DFT results

When C2 Fe3 Ru3 Sc2 (No. 115) is calculated with r2SCAN (remark: doubtful), the volume is 12.8 Å³ per atom.
We ran PET-MAD-S 1.6+D3(BJ) (machine-learned potential) on Be1 Hg3 S6 Zn2 (No. 8) and found that its volume is 21.3 Å³ per atom.
When MgSnO3 (magnesium metastannate) (No. 155) (uniaxial strain ε = +1.2% along [11-20]) is calculated with PBEsol, the volume is 11.4 Å³ per atom.
Measurements on CdSb (Pbca) find a volume of 28.46 Å³/atom (diffraction). We ran PBE on CdSb (cadmium monoantimonide) (No. 47) and found that its volume is 27.4 Å³ per atom.
We ran PBEsol on PtCuGa (F-43m) and found that its volume is 15.5 Å³ per atom.
We ran PBE on C4 Ti2 V1 Zr1 (No. 47) ((001)-plane biaxial strain: -1.2%) and found that its volume is 10.4 Å³ per atom.
We ran MACE-MPA-0 (machine-learned potential) on Ni7 Ru1 (No. 225) and found that its volume is 11.4 Å³ per atom.
When zinc-blende SnGe is calculated with r2SCAN+rVV10, the volume is 28.5 Å³ per atom.
We ran PBEsol on Rb1 Sb2 (No. 227) and found that its volume is 32.4 Å³ per atom.
We ran PET-OMat-S+D3(BJ) (machine-learned potential) on Ca2 O6 S1 Se1 (No. 31) ((001)-plane biaxial strain: +3.6%) and found that its volume is 14.6 Å³ per atom.
When NiB (Cmcm) is measured, the volume is 8.02 Å³/atom (diffraction). When NiB (Pm-3m) is calculated with PET-OMat-S (machine-learned potential), the volume is 7.9 Å³ per atom.
We ran PET-OMat-S (machine-learned potential) on Co1 Nb2 Ru3 Ti2 (No. 69) ((100)-plane biaxial strain: -1.5%) and found that its volume is 15.0 Å³ per atom.
When Bi1 Ga2 Se4 (No. 126) is calculated with LDA, the volume is 25.8 Å³ per atom.
When Ba1 O6 Pb1 Ti2 (No. 25) ((001)-plane biaxial strain: +3%) is calculated with PBEsol, the volume is 12.9 Å³ per atom.
When Nb2 O9 Sr3 Zr1 (No. 164) is calculated with SevenNet-l3i5 (machine-learned potential), the volume is 14.0 Å³ per atom.
When SiC (P63mc) is measured, the volume is 10.34 Å³/atom (diffraction). When 2H-SiC (P63mc) (started as wurtzite) is calculated with vdW-DF-C09, the volume is 10.6 Å³ per atom.
We ran PBE on ZrTiO4 (I-4m2) (+1.5% biaxial strain in the (001) plane) and found that its volume is 13.3 Å³ per atom.
Experimentally, Si3N4 (P63/m) at ambient pressure has a volume of 10.39 Å³/atom (150 K, diffraction). We ran r2SCAN on γ-trisilicon tetranitride (at 15 GPa) and found that its volume is 7.9 Å³ per atom.
In the lab, MnSe (P63mc) shows a volume of 24.70 Å³/atom (diffraction). When NiAs-type MnSe (P63/mmc) is calculated with r2SCAN, the volume is 19.7 Å³ per atom.
We ran PET-OMat-S (machine-learned potential) on S8 Sn3 Zr1 (No. 166) and found that its volume is 24.3 Å³ per atom.
When Bi1 I1 Na1 Y1 (No. 123) is calculated with MACE-MPA-0 (machine-learned potential), the volume is 32.9 Å³ per atom.
We ran EAM (force field) on TiTa3Co8 (P-4m2) (-1% biaxial strain in the (001) plane) and found that its volume is 12.9 Å³ per atom.
As measured, PdTe2 (P-3m1) has a volume of 23.90 Å³/atom (113 K, diffraction). When PdTe2 (palladium ditelluride) (No. 205) is calculated with MACE-MPA-0 (machine-learned potential), the volume is 25.1 Å³ per atom.
We ran PBE+U on Cu1 Lu1 Ni1 O4 (No. 15) and found that its volume is 10.7 Å³ per atom.
We ran MACE-MPA-0 (machine-learned potential) on Ge1 Hg1 Sb2 (No. 160) and found that its volume is 33.4 Å³ per atom.
When SrAl2SnO6 (R32) is calculated with SevenNet-0 (machine-learned potential), the volume is 10.7 Å³ per atom.
We ran revPBE on Hf1 O4 W1 (No. 65) and found that its volume is 12.4 Å³ per atom.
When TaVSe5 (I4mm) is calculated with PBEsol, the volume is 36.2 Å³ per atom.
When Ge1 Hf2 O8 Ti1 (No. 3) (uniaxial strain ε = +0.75% along [001]) is calculated with PBEsol, the volume is 12.5 Å³ per atom.
As measured, CuCr2O4 (I41/amd) has a volume of 10.10 Å³/atom (293 K, diffraction). When cubic cupric chromite is calculated with PBE, the volume is 10.5 Å³ per atom.
When Hg1 Se1 Te1 Zn1 (No. 160) (uniaxial strain ε = -1% along [0001]) is calculated with Stillinger-Weber (force field), the volume is 28.1 Å³ per atom.
Measurements on Ag1 Cs1 F3 (I4/mcm) find a volume of 17.94 Å³/atom (diffraction). We ran CHGNet 0.3.0 (machine-learned potential) on Ag1 Cs1 F3 (No. 140) and found that its volume is 19.8 Å³ per atom.